Crystal & Space group & Case & lab value & Functional & Remark & Result \\
\hline
InAlPSb & R3m & biaxial ε∥ = -1.2%, (0001) plane & - & MN12-SX & doubtful & computed direct gap Eg,dir 0.219 eV \\
Rb2CuAgZn2Se4 & C2/m & - & - & WC & - & computed direct gap Eg,dir 1.555 eV \\
RbTlHfF6 & P312 & using the CsTlHfF6 cell parameters & - & DFT-r2SCAN & - & computed direct gap Eg,dir 5.710 eV \\
27R-SiC & R3m & -2% uniaxial strain along [0001] & unstrained SiC (3C, F-43m): smallest direct gap 6.0 eV (298 K) & DFT-HSE06 & - & computed direct gap Eg,dir 4.218 eV \\
TeO2 (tellurium dioxide) & Ima2 & - & TeO2 (alpha-TeO2 (paratellurite), P41212): smallest direct gap 3.79 eV (powder, diffuse reflectance spectroscopy) & DFT (LDA) & - & computed direct gap Eg,dir 2.672 eV \\
B3N2P & Imm2 & biaxial ε∥ = +1.2%, (100) plane & - & GFN1-xTB (tight binding) & - & computed direct gap Eg,dir 3.675 eV \\
Ag2HgSnS2Se2 & Fmm2 & biaxial ε∥ = +1.2%, (001) plane & - & PBEsol0 & - & computed direct gap Eg,dir 1.093 eV \\
MgCdGe2As4 & I-4 & +1% [100] uniaxial strain & - & DFT-HSE06 & - & computed direct gap Eg,dir 0.992 eV; energy difference ΔE with respect to the unstrained lattice 0.471 meV per atom; uniaxial normal stress (compression negative) 0.610 GPa \\
ZrSiC2 & P63mc & -1.5% biaxial strain in the (0001) plane & - & DFT-HSE06 & - & computed direct gap Eg,dir 1.539 eV; energy difference ΔE with respect to the unstrained lattice 6.687 meV per atom; average of the two in-plane principal stresses (tension taken as positive) -5.431 GPa \\
KLaF4 (potassium lanthanum fluoride) & P4/mmm & using the RbLaF4 cell parameters & - & RS-DDH & - & computed direct gap Eg,dir 11.39 eV \\
K4SiGeAs4 & I222 & - & - & DFT (LDA) & - & computed direct gap Eg,dir 0.942 eV \\
GaBNAs & P-6m2 & -3% biaxial strain in the (0001) plane & - & DFT (LDA) & - & computed direct gap Eg,dir 0.338 eV \\